DFT-HSE06 run on Cs2NaMnH6 in P-3m1, (0001)-plane biaxial strain: -3% finished: largest spin moment on one atom = 2.142 μB
DFT-PBEsol run on perovskite KNiF3 in Pm-3m, (001)-plane biaxial strain: -1.5% finished: largest spin moment on one atom = 1.487 μB, energy relative to the unstrained cell = 4.122 meV/atom, mean in-plane stress, positive in tension = -3.114 GPa; vs measured: unstrained KNiF3 (perovskite, Pm-3m): ordered moment = 2.2 μB (for Ni)
r²SCAN0 run on FeS6F2 in P-1, alternating spin-up and spin-down (100) planes finished: largest spin moment on one atom = 3.703 μB
LDA+U run on Y2MnZrS6 in R3, spins 120° spiral finished: largest spin moment on one atom = 4.261 μB, energy relative to the parallel start = -5.304 meV per Mn atom
WC run on LaCrH6 in R-3m (remark: not the ground state) finished: largest spin moment on one atom = 2.506 μB
DFT-HSE06 run on Ca2CeAgS4 in P2/m finished: largest spin moment on one atom = 0.974 μB
DFT-HSE06 run on ordered K0.5Rb0.5UO3 in Fm-3m, uniaxially strained by +1% along [111] finished: largest spin moment on one atom = 0.875 μB
DFT-r2SCAN run on NiWO4 in P2/c, spins up-up-down-down finished: largest spin moment on one atom = 1.638 μB, energy relative to the parallel start = -5.127 meV per Ni atom; vs measured: NiWO4 (P2/c): ordered moment = 2.25 μB (single crystal, for Ni, single-crystal neutron diffraction)
DFT (LDA) run on TlCoCl3 in P6_3/mmc, uudd state finished: largest spin moment on one atom = 2.297 μB, energy relative to the parallel start = 21.24 meV per Co atom
PBEsol+SOC run on FeB in Pnma, all spins aligned parallel finished: largest spin moment on one atom = 1.164 μB, largest orbital moment on one atom, in size = 0.034 μB; vs measured: FeB (Pnma): ordered moment = 1.1 μB (for Fe, 4 K, magnetisation)
DFT-HSE06 run on Li2NiO2 in P-3m1, all spins aligned parallel finished: largest spin moment on one atom = 1.682 μB
PBEsol+SOC run on C14H12CoN2O10 in P-1 finished: largest spin moment on one atom = 0.987 μB, largest orbital moment on one atom, in size = 0.051 μB
DFT (LDA) run on SrMnCl4 in P2/m, spins 120° spiral finished: largest spin moment on one atom = 4.547 μB, energy relative to the parallel start = -1.529 meV per Mn atom
AM05 run on CoMnVS4 in Cm, spins up-up-down finished: largest spin moment on one atom = 1.283 μB
DFT-r2SCAN run on Rb2PuO2Cl4 in C2/m, (001)-plane biaxial strain: +1.6% finished: largest spin moment on one atom = 1.621 μB, energy relative to the unstrained cell = 1.059 meV/atom, mean in-plane stress, positive in tension = 0.378 GPa
GAM run on CrSeBr in C2/m, ↑↑↓ spin order finished: largest spin moment on one atom = 3.310 μB, energy relative to the parallel start = 129.2 meV per Cr atom
DFT-r2SCAN run on CdLa2MnO6 in R3, R3 ordered phase, 71% dissimilar pairs finished: largest spin moment on one atom = 2.668 μB, energy relative to the R-3 order = 149.4 meV/atom
DFT (LDA) run on BaVI4 in P2/m, spins up-up-down finished: largest spin moment on one atom = 2.738 μB, energy relative to the parallel start = -2.303 meV per V atom
mBEEF run on Ag2Cu2O3 in I41/amd (remark: doubtful) finished: largest spin moment on one atom = 0.631 μB
HSE12s run on Rb3CrTe4 in I-43m, -1.5% (001) biaxial strain, out-of-plane dimension fixed finished: largest spin moment on one atom = 3.265 μB
BEEF-vdW run on LiOsF6 in R-3 finished: largest spin moment on one atom = 2.222 μB
DFT-r2SCAN run on InGaCrAlO6 in R3, spins up-up-down finished: largest spin moment on one atom = 2.398 μB, energy relative to the parallel start = -0.519 meV per Cr atom
r²SCAN+rVV10 run on La2NiVO6 in R-3, P = 3 GPa finished: largest spin moment on one atom = 1.635 μB
r²SCAN0 run on MnBeSe2 in P-4m2, spins parallel finished: largest spin moment on one atom = 4.513 μB